Within HSEsol, Na3ScF6 (Fm-3m) is found to have a calculated direct band gap of 7.804 eV.
Within HSE06@PBE, ordered Ga₀.₇₅Al₀.₂₅N (P4̄3m) (under uniaxial strain of +1% in the [111] direction) is found to have a calculated direct band gap of 3.317 eV. Measurements on Ga0.75Al0.25N (alloy, P63mc) find a band gap of 3.95 eV (film, 106 nm, 300 K, spectroscopic ellipsometry).
Within r2SCAN+rVV10, TiSnS4 (P-3m1) is found to have a calculated direct band gap of 0.738 eV.
Within PBE, ordered Zr₀.₇₅Ti₀.₂₅O₂ (C222) (biaxial ε_∥ = -1.5%, (100) plane) is found to have a calculated direct band gap of 2.963 eV.
WSTe (R3m) was studied in HSE06@PBE, where its calculated direct band gap equals 2.177 eV.
Within r2SCAN, SnSi3 (Pmn21) (+1.8% shear strain between [010] and [100]) is found to have a calculated direct band gap of 0.442 eV.
SnSi4Ge5 (I-4) (+1% uniaxial strain along [001]) was studied in GW (G0W0 from PBE), where its calculated direct band gap equals 1.474 eV.
B₃N₂Sb (P31m) was studied in rev-vdW-DF2, where its calculated direct band gap equals 1.668 eV.
Within PBEsol+D3, 2H-SnS₂ (P3̄m1) (under uniaxial strain of -1% in the [11̄00] direction) is found to have a calculated direct band gap of 1.505 eV. Experiment gives unstrained SnS2 (P-3m1) a smallest direct gap of 2.88 eV (optical measurement).
Within HSE06, wurtzite CdTe is found to have a calculated direct band gap of 1.582 eV. When CdTe (P63mc) is measured, the band gap is 1.47 eV (film, UV-Vis absorption).
Within revTPSS, HfWO₅ (I4mm) is found to have a calculated direct band gap of 1.580 eV.
LuYO₂F₂ (R3m) (in the SmYO₂F₂ lattice) was studied in HSE06, where its calculated direct band gap equals 6.731 eV.
Within MS2, InGaP2 (P3m1) (+3% uniaxial strain along [11-20], other dimensions held) is found to have a calculated direct band gap of 0.911 eV. Measurements on unstrained Ga0.5In0.5P (alloy, F-43m) find a band gap of 1.85 eV (direct).
Tl₃Cl₂I (P6̄m2) was studied in HSE06@PBE, where its calculated direct band gap equals 2.659 eV.
Within HSE06@PBE, HfSiO4 (F-43m) (+2% biaxial strain in the (001) plane) is found to have a calculated direct band gap of 6.290 eV.
ordered Hf₀.₅Zr₀.₂₅Ti₀.₂₅S₂ (P4̄2m) was studied in HSE06, where its calculated direct band gap equals 1.535 eV.
CuAu-ordered GaAs₀.₅P₀.₅ was studied in GW (G0W0 from PBE), where its calculated direct band gap equals 1.359 eV. In experiments on GaAs0.5P0.5 (alloy, F-43m), the smallest direct gap is 2.04 eV (polycrystal, 1e+17 carriers per cm³, 300 K, electroreflectance).
Within LDA, Ba2YInSe5 (Cmc21) (+1% biaxial strain in the (001) plane) is found to have a calculated direct band gap of 1.033 eV. In the lab, unstrained Ba2YInSe5 (Cmc21) shows a band gap of 2.31 eV (powder, diffuse reflectance).
Ba₃Sn₂TiO₉ (P4/mmm) (biaxial ε_∥ = -1.6%, (100) plane) was studied in r2SCAN, where its calculated direct band gap equals 2.517 eV.
YAlN₂ (I4₁/amd) was studied in BLYP, where its calculated direct band gap equals 1.367 eV.
Within r2SCAN0, Cs₄InVP₄ (I222) ([010], [100] shear strain component = +6.75%) (remark: doubtful: the step to a band edge, which was taken from another method's bands, may not hold here) is found to have a calculated direct band gap of 2.260 eV.
OsSbS (P2₁/c) (under uniaxial strain of +1.5% in the [100] direction) was studied in HSE06@PBE, where its calculated direct band gap equals 1.969 eV. In the lab, unstrained OsSbS (P21/c) shows a band gap of 1.2 eV (thermal gap, from data above 700 K, resistivity vs temperature).
3R-WS₂ (R3m) was studied in LDA, where its calculated direct band gap equals 1.730 eV. Experiment gives it a smallest direct gap of 2.06 eV (3R, 77 K, A exciton transition energy, exciton binding not added).
CsGeI3 (R3m) (-0.5% biaxial strain in the (11-20) plane) was studied in HSE06@PBE, where its calculated direct band gap equals 1.014 eV. In the lab, unstrained CsGeI3 (R3m) shows a band gap of 1.6 eV.
Within PBEsol, cubic BN is found to have a calculated direct band gap of 8.753 eV. As measured, BN (hexagonal layered, P63/mmc) has a smallest direct gap of 6.36 eV (film, 300 K, photocurrent excitation spectroscopy).
Within PBE, Cd5SeTe4 (R3m) (+1.6% biaxial strain in the (0001) plane, other dimensions held) is found to have a calculated direct band gap of 0.294 eV. Experiment gives unstrained Cd5SeTe4 (alloy, F-43m) a band gap of 1.43 eV (photoluminescence).
H₃AlO₃ (P2₁2₁2₁) (biaxial ε_∥ = -1%, (001) plane) was studied in PBE0@PBE, where its calculated direct band gap equals 8.505 eV.
BaSnCO (P3m1) (at 4 GPa) was studied in rSCAN, where its calculated direct band gap equals 0.910 eV.
GaAlNP (P3m1) (biaxial ε_∥ = +1%, (0001) plane) was studied in HSE06, where its calculated direct band gap equals 0.174 eV.
ordered Sb₂S₀.₅Te₂.₅ (Pm) (under uniaxial strain of +3% in the [001] direction) was studied in PBE0, where its calculated direct band gap equals 1.184 eV.
Within SCAN, HfGeSi₂O₈ (P3m1) is found to have a calculated direct band gap of 4.727 eV.
Within revPBE, half-Heusler LiCdP is found to have a calculated direct band gap of 0.585 eV. In experiments on it, the band gap is 1.3 eV (half-Heusler).